Simulation summary

Within HSE06, PdPbI6 [R-3m] is found to have a calculated E$_g$ of 0.00 eV.
Within HSE06, LaAuPb [P6$_3$mc, #186] is found to have a calculated E$_g$ of 0.00 eV.
Within r²SCANh, InGa3Al4As8 [C2] (at 3 GPa) is found to have a calculated E$_g$ of 1.85 eV.
C$_6$H$_{18}$SSi$_2$ [C2/c, #15] (pressure: 2 GPa) was studied in rVV10, where its calculated E$_g$ equals 4.84 eV.
Within r2SCAN, CuScS$_2$ [P-4m2, #115] is found to have a calculated E$_g$ of 1.49 eV. In experiments on CuScS2 (P3m1), the band gap is 2.05 eV (powder, diffuse reflection spectroscopy).
ZrCu$_6$Al [P4/mmm, #123] (at the lattice parameters of ZrPt$_6$Al) was studied in r2SCAN, where its calculated E$_g$ equals 0.00 eV.
Within LC-ωPBE, La$_2$Si$_2$O$_7$ [C2/m, #12] (pressure: 10 GPa) is found to have a calculated E$_g$ of 11.76 eV.
SrCaMg$_2$Ag$_4$ [Pmm2, #25] ((010) in-plane biaxial strain of +1.2%) was studied in HSE06, where its calculated E$_g$ equals 0.00 eV.
C$_{17}$H$_{15}$NO$_4$ [P1, #1] was studied in LDA, where its calculated E$_g$ equals 2.29 eV.
Within MGGAC, TiCr2 [Fd-3m] is found to have a calculated E$_g$ of 0.00 eV.
Within PBEsol, Ta$_3$MoN$_2$ [P3m1, #156] ((0001) in-plane biaxial strain of -1.5%) is found to have a calculated E$_g$ of 0.00 eV.
Within r²SCAN+D3(BJ), InGaS3 [Cmc21] (+2.4% biaxial strain in the (010) plane, other dimensions held) is found to have a calculated E$_g$ of 1.98 eV. In the lab, unstrained InGaS3 (P61) shows a band gap of 2.73 eV (imaging spectroscopic ellipsometry).
BaPtBiO$_6$ [P312, #149] was studied in TM, where its calculated E$_g$ equals 0.00 eV.
Within SCAN, AgCuIn$_2$S$_4$ [I-42m, #121] (strained +3.38% in shear between [001] and [110]) is found to have a calculated E$_g$ of 0.27 eV.
Within HSE12, InBi [P4/nmm, #129] (+2.4% (110) biaxial strain, out-of-plane dimension fixed) is found to have a calculated E$_g$ of 0.00 eV.
Within AM05, Ag$_2$CdSiS$_2$Se$_2$ [C2, #5] (+1.6% (001) biaxial strain, out-of-plane dimension fixed) is found to have a calculated E$_g$ of 0.57 eV.
Zr$_2$Nb$_2$Ge$_3$ [C2/m, #12] ((001) in-plane biaxial strain of +0.75%) was studied in HSE06, where its calculated E$_g$ equals 0.00 eV.
antifluorite K$_2$ReCl$_6$ was studied in MS2 (remark: not the ground state), where its calculated E$_g$ equals 1.29 eV.
keatite (SiO$_2$) (+1.5% [001] uniaxial strain, lateral dimensions fixed) was studied in HSE06, where its calculated E$_g$ equals 7.46 eV. Experimentally, unstrained SiO2 (amorphous, fused silica) has a band gap of 9.0 eV (298 K).
monoclinic WP$_2$ (strained +1.12% in shear between [010] and [100]) was studied in TM, where its calculated E$_g$ equals 0.00 eV. When unstrained WP2 (Cmc21) is measured, the band gap is 0 eV (a metal, no gap).
Rh6PdCu [C2/m] (+1.5% biaxial strain in the (001) plane) was studied in r2SCAN, where its calculated E$_g$ equals 0.00 eV.
Within evGW@r²SCAN, Si [C2/m, #12] is found to have a calculated E$_g$ of 0.90 eV. Measurements on Si (phase not stated) find a band gap of 1.12 eV (indirect, intrinsic).
Within HSE06, PNO [Cc, #9] is found to have a calculated E$_g$ of 6.74 eV.
Mg$_3$Zn$_3$S$_4$Te$_2$ [P3m1, #156] was studied in r2SCAN, where its calculated E$_g$ equals 0.66 eV.
Within PBEsol, CaMg$_2$Ge$_2$ [I4/mmm, #139] (at the lattice parameters of BaMg$_2$Ge$_2$) is found to have a calculated E$_g$ of 0.00 eV.
Ti4ReCo [Cmmm] was studied in HSE06, where its calculated E$_g$ equals 0.00 eV.
Within LDA, Zr$_6$Zn$_7$ [R-3m, #166] is found to have a calculated E$_g$ of 0.00 eV.
Within HSEsol, orthorhombic ordered HfS0.5Se0.5Te [Pmm2] (at 0.5 GPa) is found to have a calculated E$_g$ of 0.00 eV.
Within rev-vdW-DF2, Ti$_4$Te$_5$S$_3$ [Cm, #8] is found to have a calculated E$_g$ of 0.00 eV.
Within HSE06, InGaNSb [P3m1, #156] (at the lattice parameters of InAlNSb) is found to have a calculated E$_g$ of 0.00 eV.
Within HSE06, InGa$_4$N$_2$As$_3$ [R3m, #160] (+1.2% axial strain in the [11-20] direction) is found to have a calculated E$_g$ of 0.00 eV.
TiMoAs$_2$ [Pmc2$_1$, #26] (-1% axial strain in the [001] direction) was studied in r2SCAN, where its calculated E$_g$ equals 0.00 eV.